Calculated properties

When PuCeNa2Te4 (P2/m) is calculated with r2SCAN+rVV10, the volume is 33.0 Å³/atom.
When Ru4CaGe6 (I-42m) is calculated with r2SCAN, the volume is 17.5 Å³/atom.
We ran r2SCAN on Ca3TlCs4F12 (Im-3m) and found that its volume is 19.1 Å³/atom.
When Na3Er2BiTe6 (C2/m) is calculated with r2SCAN+rVV10, the volume is 31.1 Å³/atom.
When KNa2P3O6N3H3·2H2O (P-1) is calculated with r2SCAN, the volume is 10.5 Å³/atom.
We ran r2SCAN on Ga2Ir2Ta2Zr (R-3m) and found that its volume is 18.2 Å³/atom.
When Al7Ag5La (Imm2) is calculated with r2SCAN, the volume is 17.9 Å³/atom.
When Ni4Cu3LaO12 (Im-3) is calculated with r2SCAN+U, the volume is 9.5 Å³/atom.
When W2UAg2O10 (Pnma) is measured, the volume is 13.56 Å³/atom (diffraction). When W2UAg2O10 (Pnma) is calculated with r2SCAN, the volume is 13.5 Å³/atom.
When Bi4GaCa2 (I4/mmm) is calculated with r2SCAN+rVV10, the volume is 30.6 Å³/atom.
We ran r2SCAN+rVV10 on AlLiNa2Sb2 (Ibam) and found that its volume is 24.9 Å³/atom.
We ran r2SCAN+rVV10 on Tb6FeSb2 (P-62m) and found that its volume is 27.0 Å³/atom.